- Mo3Te2Se7Br10 [P-1]: r2SCAN+rVV10 distance to the next valence band 0.00 eV
- Co3Ga2Al [P4/mmm]: r²SCAN electrons per atom (filled shells, Al 3p) 2.3, band centre from the Fermi level (filled shells, Al 3p) -4.39 eV
- Sc4Ru2CuIn [R-3m]: r²SCAN mean Bader charge (Sc) 1.49 e, mean Bader charge (Ru) -1.95 e, mean Bader charge (Cu) -1.11 e, mean Bader charge (In) -0.96 e
- KSbI4 [C2/m]: r2SCAN+rVV10 mean electron effective mass 0.70 m_e
- CrAmCmHfO6 [F-43m]: r2SCAN+U shifted to the HSE06 gap direct absorption at 589 nm 32 per μm, efficiency of an ideal solar cell 0.5 μm thick by direct absorption 28.4 %
- LaYZn2In2 [P-3m1]: r²SCAN mean Bader basin volume (La) 25.7 Å³, mean Bader basin volume (Y) 17.0 Å³, mean Bader basin volume (Zn) 21.6 Å³, mean Bader basin volume (In) 30.0 Å³
- AgZrVO5 [C2/c]: r2SCAN shifted to the HSE06 gap refractive index at 589 nm (nearly perpendicular to the bc plane) 2.11, refractive index at 589 nm (along b) 2.17, refractive index at 589 nm (at 3° from c) 2.22
- ZrSnO4 [Cmmm]: HSE06 computed band gap 3.90 eV
- MgNi2O3 [Immm]: r2SCAN+U electron mass (along b) 1.5 m_e, electron mass (along a) 3.4 m_e, electron mass (along c) 4.0 m_e
- Cs2Pd3(P2O7)2 [Cmc21]: HSE06 computed least direct gap 3.60 eV, computed band gap with spin-orbit coupling 3.55 eV
- Ge2V2O7 [C2/c]: r2SCAN+U elastic constant (C44) 65.4 GPa, elastic constant (C55) 49.3 GPa, elastic constant (C66) 51.4 GPa, elastic constant (C15) 15.4 GPa, elastic constant (C25) 13.7 GPa, elastic constant (C35) 25.0 GPa
- Sc2Au [P-62m]: r²SCAN formation energy -0.65 eV/atom
- FePtCl6·6H2O [P-1]: r2SCAN+U+rVV10 net magnetic moment 0.15 μB/atom
- CaCu5Si2 [Immm]: r²SCAN formation energy -0.21 eV/atom
- FeSn4 [P4/mmm]: r²SCAN log moment slope with log volume 0.81, hydrostatic bulk modulus 60.7 GPa
- Zr2In3 [P4/m]: r²SCAN resistivity times mean free path along worst axis 25.4 ×10⁻¹⁶ Ω m²
- AgMn(PO4)2 [C2/m]: r2SCAN+U shifted to the HSE06 gap refractive index at 589 nm (at 40° from a) 2.28, refractive index at 589 nm (along b) 2.32, refractive index at 589 nm (at 43° from c) 2.87
- KCdIn6 [P4/mmm]: r²SCAN plasma frequency 3.96 eV, rms Fermi velocity 7.85 ×10⁵ m/s, resistivity times mean free path 27.7 ×10⁻¹⁶ Ω m², lowest plasma frequency 2.45 eV, highest plasma frequency 4.53 eV, resistivity times mean free path along best axis 22.2 ×10⁻¹⁶ Ω m²
- La4InGe [C2/c]: r²SCAN largest spin moment within a sphere 0.18 μB, best other order less best altermagnet -5.1 meV per magnetic atom
- ordered Hf0.5Ti0.5W7 [Cmmm]: r²SCAN states at the Fermi level 0.38 per eV per atom
- V4Cr2Ge3C3 [C2/c]: r²SCAN electrons per atom (filled shells, Ge 4p) 2.8, band centre from the Fermi level (filled shells, Ge 4p) -3.94 eV, electrons per atom (filled shells, C 2p) 3.3, band centre from the Fermi level (filled shells, C 2p) -4.71 eV
- NaSbSeS [R3m]: r²SCAN band centre from the valence band top (filled shells, S 3p) -2.50 eV
- BaSiN2 [Cmce]: GW (G₀W₀@r2SCAN) computed least direct gap 4.76 eV, quasiparticle weight at valence top 0.78, quasiparticle weight at conduction bottom 0.83, computed band gap with spin-orbit coupling 4.62 eV, computed least direct gap with spin-orbit coupling 4.76 eV; vs experimental value: band gap 4.1 eV (powder, diffuse reflectance)
- C16H15BrN2O [P-1]: r2SCAN+rVV10 mean electron effective mass 8.70 m_e